Zr2HfBa3P6 (space group #12) by r²SCAN+SOC -> DOS near EF (about ±0.4 eV) 0.158 states/eV per atom
Fe2Co5Ni5 (space group C2/m), +0.5% biaxial strain in the (010) plane by HSE06 -> DOS near EF (about ±0.4 eV) 0.283 states/eV per atom, spin polarization near EF -27.11 %, maximum spin magnetic moment on a single atom 3.335 Bohr magnetons
HfSe (space group #63) by AM05 -> DOS near EF (about ±0.4 eV) 0.331 states/eV per atom
Cu4Pd4La3 (space group #71) by optB88-vdW -> DOS near EF (about ±0.4 eV) 0.449 states/eV per atom
Ca2Sr2Si3GeN4 (space group #6) by HISS -> DOS near EF (about ±0.4 eV) 0.150 states/eV per atom
CrSb2 (space group #34), uniaxially strained by +2% along [100] by PBEsol -> DOS near EF (about ±0.4 eV) 0.428 states/eV per atom, maximum spin magnetic moment on a single atom 2.508 Bohr magnetons, strain energy per atom 3.120 meV/atom, σ (uniaxial, tension positive) 2.286 GPa [lab value: unstrained CrSb2 (marcasite, Pnnm): ordered moment 1.94 μB (for Cr, neutron diffraction)]
MnPt6Co4Fe (space group #25) by HSEsol -> DOS near EF (about ±0.4 eV) 0.383 states/eV per atom, spin polarization near EF -38.43 %, maximum spin magnetic moment on a single atom 4.196 Bohr magnetons
Ge3Sn8C (space group #156), +1.5% isotropic strain within the (0001) plane by PBEsol -> DOS near EF (about ±0.4 eV) 0.188 states/eV per atom, strain energy per atom 3.504 meV/atom, average in-plane stress (tensile positive) 1.398 GPa